Simulation summary

With AK13, we obtain for Al3 Ga1 In2 Sb6 in P$\bar{4}$m2 (remark: doubtful) an average high-frequency dielectric constant of 11.01 and a directionally averaged long-wavelength refractive index of 3.317.
Calculations on Ra2ZnWO6 in Fm-3m with PET-MAD-S 1.6 (machine-learned potential) yield a G$_{Hill}$ of 49.40 GPa, a VRH-averaged elastic modulus E of 125.8 GPa, a C$_{11}$ of 126.7 GPa, a C$_{12}$ of 75.59 GPa, a C$_{44}$ of 76.60 GPa and a Poisson's ratio (Hill) of 0.274.
Calculations on O1 Zn1 in P3m1 (+2.4% biaxial (0001) strain at constant perpendicular cell length) with Tersoff (force field) yield an energy relative to the unstrained structure of 13.26 meV per atom and a mean in-plane normal stress in the tension-positive convention of 7.157 GPa.
With r2SCAN, we obtain for Al1 B2 In1 Sb4 in Pmm2 an E$_{form}$ of 0.27 eV per atom.
In experiments on Be1 O1 (P42/mnm), the volume is 6.97 Å³/atom (diffraction). With r2SCAN, we obtain for Be1 O1 in P4$_{2}$/mnm an average volume per atom of 7.1 Å³ per atom.
With PET-MAD-S 1.6 (machine-learned potential), we obtain for Ga2Al2PSb3 in R3m an average volume per atom of 27.0 Å³ per atom.
Calculations on Co7 Ti1 in Fm$\bar{3}$m with PBEsol yield a calculated band gap of 0.00 eV.
Calculations on MgZnS2 in Pmc21 with PBE0 yield a calculated min. direct gap of 4.584 eV.
With PBEsol, we obtain for cubic Na3Sb in Fm-3m (-0.5% uniaxial strain along [001]) (remark: without LO-TO splitting) a highest-frequency Γ mode without LO–TO splitting of 169 1/cm.
As measured, O2 Pb1 (P42/mnm) has a formation enthalpy of -274 kJ/mol (298 K). With r2SCAN+rVV10, we obtain for O2 Pb1 in Pnma an E$_{form}$ of -0.98 eV per atom.
Calculations on SrCaMgP2 in Cmc21 with r2SCAN+D3(BJ)-ATM yield an average high-frequency dielectric constant of 7.049 and a directionally averaged long-wavelength refractive index of 2.655.
With PBEsol, we obtain for CsRbH2I4 in I422 a K$_{0}$ of 9 GPa.
Calculations on HgCd3S2Se2 in R3m with WC yield an average volume per atom of 21.0 Å³ per atom.
Calculations on Cd2 O3 Sr1 in P$\bar{3}$m1 with mBEEF yield an average volume per atom of 14.6 Å³ per atom.
Calculations on CoGa2 in P4/mmm with MACE-MPA-0 (machine-learned potential) yield a G$_{Hill}$ of 64.34 GPa, a VRH-averaged elastic modulus E of 164.7 GPa, a C$_{11}$ of 251.2 GPa, a C$_{12}$ of 41.89 GPa, a C$_{13}$ of 67.46 GPa and a C$_{33}$ of 271.6 GPa.
With SevenNet-l3i5 (machine-learned potential), we obtain for Rh1 Sc1 Si1 in P$\bar{6}$2m a K$_{0}$ of 155 GPa.
Calculations on Mo3 Ti5 in Im$\bar{3}$m with LDA yield a K$_{0}$ of 179 GPa.
With r2SCAN, we obtain for In1 Ir1 Mg1 Zr1 in F$\bar{4}$3m (uniaxial [110] strain of +1.5%) an energy relative to the unstrained structure of 1.788 meV per atom and a uniaxial stress σ (positive in tension) of 2.147 GPa.
Calculations on Hf2NbC3 in C2/m with r2SCAN yield a calculated band gap of 0.00 eV.
Calculations on Cu1 Ru1 Y1 in Imma (+2% biaxial (001) strain at constant perpendicular cell length) with HSE06 yield a calculated band gap of 0.00 eV.
With MACE-MPA-0 (machine-learned potential), we obtain for In1 Ni4 Sc1 in Cmmm a maximum zone-centre vibrational frequency of the computational cell of 316.1 1/cm.
With PBEsol, we obtain for Ga1 La1 Zn1 in P6$_{3}$/mmc a ρλ along the c-axis of 63.39 10⁻¹⁶ Ω m².
With LDA, we obtain for Cd1 Cu2 S2 Sn1 Te2 in Fmm2 (at 0.5 GPa) a calculated band gap of 0.00 eV.
With PBEsol, we obtain for Ag2 Se4 Si1 Zn1 in I$\bar{4}$ a C$_{33}$ of 71.15 GPa, a C$_{44}$ of 20.56 GPa, a Poisson's ratio (Hill) of 0.371, a polycrystalline P-wave velocity of 3.921 km s⁻¹, a polycrystalline transverse sound velocity of 1.777 km s⁻¹ and a θ$_{D}$ from the mean sound velocity of 208.3 K.